First-principles data

HSE06 run on rhombohedral Cr₂TaNbC₄ (space group #166), (112̄0) surface plane, 4.6 Å slab (remark: doubtful: it includes the strain energy of another functional's geometry) finished: surface formation energy = 3.87 J/m²
LDA run on triclinic Cu₂C₃S₃ (space group #2) finished: density of states within about 0.4 eV of the Fermi energy = 0.237 states/eV per atom
HISS run on tetragonal Cu₃Ge (space group #139), (100) surface plane, 7.3 Å slab (remark: doubtful: it includes the strain energy of another functional's geometry) finished: surface formation energy = 1.20 J/m²
r2SCAN+rVV10 run on rhombohedral Mo₂CrMn₃ (space group #166), tungsten at the molybdenum position (W(Mo)), 1 out of 8 (remark: doubtful) finished: density of states within about 0.4 eV of the Fermi energy = 0.907 states/eV per atom, near-EF spin polarization = -8.33 %, total magnetic moment per cell = 20.28 μ_B, maximum spin magnetic moment on a single atom = 2.363 μ_B
HSE06 run on BaNb2O6 (space group Pbam), (100) surface, 6.1 Å film finished: theoretical lowest direct bandgap = 4.564 eV [experiment: bulk BaNb2O6 (C2221): band gap = 3.84 eV (powder, diffuse reflectance)]
DD-r2SCANH run on Sc2Ga3AlN6 (space group C2/m), P substituting for N (next to 2 Al, 1 Ga and 3 Sc), 1 in 18 finished: theoretical largest spacing between adjacent energy levels near the Fermi level = 2.647 eV, theoretical energy separation between the highest filled and lowest empty states = 2.647 eV
SevenNet-l3i5 (machine-learned potential) run on tetragonal Cr₃Ru (space group #123), (110) surface plane, 8.0 Å slab finished: surface formation energy = 2.76 J/m²
r2SCAN+D3(BJ)-ATM run on tetragonal CaZrV₂O₈ (space group #119), (100) surface plane, 7.0 Å slab finished: theoretical lowest direct bandgap = 3.269 eV
PET-MAD-S 1.6 (machine-learned potential) run on orthorhombic YZn₂Ge₂ (space group #63), (001) surface plane, 4.0 Å slab finished: surface formation energy = 0.88 J/m²
MACE-MPA-0 (machine-learned potential) run on In5AsSb4 (space group Cm), neutral As-on-In antisite (next to 2 As and 2 Sb), 30-atom cell, from the pure elements finished: defect formation energy = 1.10 eV
r2SCAN run on trigonal NiCuSb₂ (space group #164), (112̄0) surface plane, 14.2 Å slab finished: surface formation energy = 0.85 J/m²
HISS run on monoclinic In₂S₃ (space group #11), (010) surface plane, 13.6 Å slab finished: theoretical lowest direct bandgap = 2.780 eV [experiment: bulk In2S3 (β, tetragonal, spinel type, I41/amd): smallest direct gap = 2.03 eV]
SOGGA run on tetragonal ScCr₂Ga₄ (space group #139) (remark: doubtful: it includes the strain energy of another functional's geometry) finished: formation energy = -0.32 eV per atom
WC run on tetragonal YB₂C₂ (space group #140), (101) surface plane, 12.7 Å slab finished: density of states within about 0.2 eV of the Fermi energy = 0.158 states/eV per atom
r2SCAN run on trigonal Na₃ScBr₆ (space group #163), (0001) surface plane, 6.5 Å slab (remark: doubtful: it includes the strain energy of another functional's geometry) finished: surface formation energy = 0.17 J/m²
N12 run on orthorhombic Cr₅Al (space group #65), (010) surface plane, 12.1 Å slab (remark: doubtful) finished: magnetic moment per atom = 0.32 μB per atom